| Crystal | Space group | System | expt. | Method | Calculated direct band gap [eV] |
|---|---|---|---|---|---|
| zinc oxide (ZnO) | I4cm, #108 | (110) slab, slab thickness = 4.5 Å | bulk ZnO (wurtzite, P63mc): band gap 3.37 eV | HSE06 hybrid DFT | 2.784 |
| mercury gallium selenide (HgGa2Se2) | C2/m, #12 | (010) slab, slab thickness = 7.5 Å | - | r2SCAN meta-GGA | 0.986 |
| Ag2HgGeSSe3(010) | Cm, #8 | slab thickness = 8.3 Å | - | HSE06 hybrid DFT | 2.215 |
| BeCdSSe(11-20) | P3m1, #156 | slab thickness = 9.5 Å | - | HISS | 3.095 |
| Cs2AgAuCl2Br4 | I4/mmm, #139 | - | - | HSEsol | 1.564 |
| cadmium mercury telluride (CdHgTe2) | Pnma, #62 | (001) slab, slab thickness = 12.1 Å | - | DFT (PBEsol) | 0.840 |
| copper hafnium sulfide (Cu2HfS3) | P21/m, #11 | - | - | HSE12s+SOC | 1.670 |
| RbNbCl6 | R-3m | - | - | OFR2 | 2.368 |
| GeP | P-3m1 | sheet, 1 layer | bulk GeP (C2/m): band gap 0.9 eV | rev-vdW-DF2 | 2.023 |
| cadmium sulfide (CdS) | R3m, #160 | (11-20) slab, slab thickness = 6.2 Å | bulk CdS (greenockite, P63mc): band gap 2.4 eV | GAM | 2.104 |
| magnesium silver indium selenide (MgAgInSe3) | Cm, #8 | - | - | HSE06 hybrid DFT | 1.254 |
| thorium copper phosphide (ThCu2P2) | P-3m1, #164 | - | - | HSE06 hybrid DFT | 1.104 |